Simulation summary

Task: estimate the HSE06 with spin-orbit coupling result for Ga2BiAs [P-4m2].
Answer: band gap by HSE06 with spin-orbit coupling 0.00 eV

Q: What does r2SCAN+rVV10 give for wurtzite MgTe?
A: The computed least direct gap is 3.16 eV.
Measurements on it find a band gap of 3.49 eV (β, wurtzite, direct).

Q: What does DFT-r2SCAN give for the (10-1) surface of Ba2As2O7 [No. 2]?
A: The surface energy is 0.56 J/m².

Task: estimate the G0W0 with spin-orbit coupling result for HgCd2Se3 [No. 9].
Answer: computed band gap 0.78 eV

Q: What does r2SCAN+U+rVV10 give for ZnTiF6 [R-3]?
A: The bulk modulus is 31 GPa.

Task: estimate the r2SCAN+rVV10 result for Ba2RhAu [Amm2].
Answer: volume 30.0 Å³ per atom

Q: What does DFT-r2SCAN give for Fe5Al6 [Immm] (no spin)?
A: The formation energy is -0.02 eV per atom.

Task: estimate the DFT-r2SCAN result for BaBe2(BO3)2 [Fddd].
Answer: bulk modulus 95 GPa

Q: What does r2SCAN+rVV10 give for HfS2 [No. 164]?
A: The free path beyond which half of the heat is carried at 300 K by the Boltzmann equation in r2SCAN is 91.3 nm and the share of the heat-carrying phonons' scattering that is by four-phonon collisions at 300 K by the Boltzmann equation in r2SCAN is 6.0 %.

Task: estimate the anisotropic Eliashberg theory in PBEsol result for NbGa3 [I4/mmm].
Answer: superconducting temperature by anisotropic Eliashberg theory 0.0 K

Q: What does r2SCAN+rVV10 give for IrSb2 [No. 14]?
A: The shear modulus is 84 GPa and the Young's modulus is 209 GPa.

Task: estimate the r2SCAN+U with the gap of HSE06, with independent particles result for Fe2(PO4)Cl [C2/c].
Answer: film's extinction coefficient k at 365 nm 0.00 and film's refractive index n at 365 nm 1.88

Q: What does DFT-HSE06 give for α-Ga2O3 [No. 167] (remark: without LO-TO splitting)?
A: The highest zone-center phonon is 708 cm⁻¹.
When Ga2O3 (corundum, R-3c) is measured, the highest zone-centre phonon is 686.7 cm⁻¹ (film, Raman scattering).

Q: What does DFT-r2SCAN give for the (100) surface of CaSnGeO5 [No. 15]?
A: The surface energy is 0.86 J/m².

Q: What does DFT-r2SCAN give for Zr5Pb3Sn [No. 193]?
A: The density is 9.57 g/cm³, the energy above competing phases is -6 meV/atom, the cohesive energy is 4.92 eV/atom and the states at Fermi level is 0.49 per eV per atom.

Q: What does Boltzmann equation in PET-MAD, on a structure that the potential relaxed and DFT didn't give for defect chalcopyrite ZnGa2Te4 (temperature: 300, grain: 20)?
A: The mean lattice thermal conductivity in grains of 20 nm at 300 K by the Boltzmann equation in a learned potential is 1.46 W/(m K).

Q: What does DFT-HSE06 give for Ba2SrMoO6 [No. 14]?
A: The computed band gap is 3.61 eV.

Q: What does DFT-HSE06 give for SrSmFeO4 [No. 107]?
A: The birefringence at 193 nm on HSE06's bands is 0.152 and the refractive index at 193 nm on HSE06's bands is 2.25.

Task: estimate the DFT-r2SCAN result for Cd8Se7S [No. 216] (temperature: 300, carriers: electrons, doping: 19).
Answer: ratio of the best axis's peak power factor with electrons at 300 K by AMSET to the worst axis's at that doping 1.0, peak figure of merit with electrons at 300 K for an assumed lattice 0.13, electrons' deformation potential 3.9 eV, electronic permittivity, as AMSET was given it 6.4, static permittivity, as AMSET was given it 10.0 and polar phonon's effective energy 26 meV

Task: estimate the r2SCAN+rVV10 result for SrCaMgAs2 [No. 36].
Answer: density 3.81 g/cm³, energy above competing phases -23 meV/atom and cohesive energy 3.72 eV/atom

Task: estimate the DFT-r2SCAN result for the (10-14) surface of B6As [No. 166] (remark: may be polar).
Answer: surface energy 2.75 J/m²

Task: estimate the DFT-r2SCAN result for ZrTaN2 [P4/mmm].
Answer: formation energy -1.44 eV per atom

Task: estimate the DFT-r2SCAN result for NdCuTe2 [No. 14].
Answer: volume 27.4 Å³ per atom

Task: estimate the DFT-r2SCAN result for Pa3Ru7P4 [No. 12].
Answer: bulk modulus 226 GPa

Q: What does HSE06+D3 give for Cu2ZnGeSe2S2 [No. 31]?
A: The computed band gap is 1.67 eV.
Experimentally, Cu2ZnGeSe2S2 (alloy, I-4) has a band gap of 1.69 eV (film, external quantum efficiency edge).

Q: What does DFT-HSE06 give for K3NbO4 [No. 121]?
A: The computed least direct gap is 5.10 eV, the computed band gap with spin-orbit coupling is 5.06 eV, the density is 2.61 g/cm³ and the energy above competing phases is 24 meV/atom.

Q: What does r2SCAN+U give for MnSnF4 [No. 2]?
A: The strongest infrared line is 380 cm⁻¹, the strength of the strongest infrared line is 309 km/mol per formula unit, the strength per volume of all the infrared lines is 22.19 km/mol per Å³, the share of the strongest infrared line in the strength of all is 16 % and the highest vibration at Γ, without the longitudinal shift is 452 cm⁻¹.

Q: What does DFT-HSE06 give for Li3LuO3 [No. 148]?
A: The computed least direct gap is 6.30 eV.

Task: estimate the DFT-r2SCAN result for Bi4Sb3Te [Pm].
Answer: phonon-limited resistivity at 300 K along the best direction in r2SCAN 67.16 μΩ cm

Task: estimate the DFT-r2SCAN result for the (10-10) surface of Hf5CuSb3 [No. 193].
Answer: work function 4.19 eV

Task: estimate the DFT-r2SCAN result for Y5Sb3 [No. 193].
Answer: volume 27.7 Å³ per atom

Task: estimate the r2SCAN+U result for Tb2NiMnO6 [P21/c].
Answer: formation energy -2.89 eV per atom